Simulation summary

| Crystal | Space group | Case | Theory | Result | experimental value |
|---|---|---|---|---|---|
| HfTi2CN2 | P3m1 | - | GGA-PBEsol | heat of formation -1.62 eV per atom | - |
| Fe2CoPd | P-6m2 | - | PW91 | density of states N(E) averaged over approximately EF ± 0.2 eV 1.257 states/eV per atom; average band velocity magnitude at EF 2.267 10⁵ m/s; degree of spin polarisation around EF -73.03 %; maximum local spin moment 2.688 μB | - |
| Ba2AlTaO6 | Fm-3m | started as Fm-3m | DFT-LDA | G_VRH 112.7 GPa; E_VRH 282.5 GPa; elastic constant C11 301.4 GPa; elastic constant C12 136.0 GPa; elastic constant C44 138.6 GPa | - |
| RhCd2 | P4/mmm | +1.6% biaxial strain in the (001) plane | MACE-MPA-0 (machine-learned potential) | lowest q = 0 optical phonon frequency ν_opt (minus sign if imaginary) 80.51 1/cm | - |
| ordered GaAs0.25P0.75 | P-43m | +2.4% strain along the [110] axis, no transverse cell relaxation | GGA-PBE | electron effective mass m* 0.07 m0 | - |
| RbO3Cl | R3m | - | DFT-LDA | G_VRH 15.97 GPa; E_VRH 40.21 GPa; elastic constant C11 57.20 GPa; elastic constant C12 17.95 GPa; elastic constant C13 19.20 GPa | - |
| ordered GeS0.5Se0.5 | Pmn21 | - | r²SCAN | electron effective mass m* 0.28 m0 | - |
| MgCdAsCl | P-6m2 | - | GGA-PBEsol | heat of formation -0.66 eV per atom | - |
| WTa | Cmmm | - | r²SCAN | DOS at EF 0.727 states/eV per atom; average band velocity magnitude at EF 6.518 10⁵ m/s; G_VRH 70.54 GPa; E_VRH 193.8 GPa; polycrystalline Poisson's ratio ν (Hill average) 0.373; polycrystalline longitudinal sound velocity 4.399 km/s | - |
| FeCu3Cd10 | P63/mmc | - | GGA-PBE | maximum local spin moment 2.360 μB | - |
| ordered In0.5Ga0.5Sb | R-3m | - | GGA-PBE | density of states N(E) averaged over approximately EF ± 0.2 eV 0.615 states/eV per atom; average band velocity magnitude at EF 8.608 10⁵ m/s | - |
| LiMn2Te4 | Fd-3m | - | SevenNet-0 (machine-learned potential) | heat of formation -0.28 eV per atom | - |
| MgZnHfSnO6 | R3 | +1.2% uniaxial strain along [0001] | PET-MAD-S 1.6 (machine-learned potential) | strain energy Es 1.035 meV/atom; applied uniaxial stress (σ > 0 for tension) 2.440 GPa | - |
| B2 MnNi | Pm-3m | - | GGA-PBEsol | atomic volume 11.8 A^3/atom | volume 13.23 Å³/atom (diffraction) |
| ferroelectric orthorhombic HfO2 | - | - | r²SCANh | calculated direct gap Eg,dir 6.072 eV | HfO2 (phase not stated): smallest direct gap 5.9 eV |
| InAg7S4 | C2/m | - | DFT-LDA | heat of formation -0.01 eV per atom | - |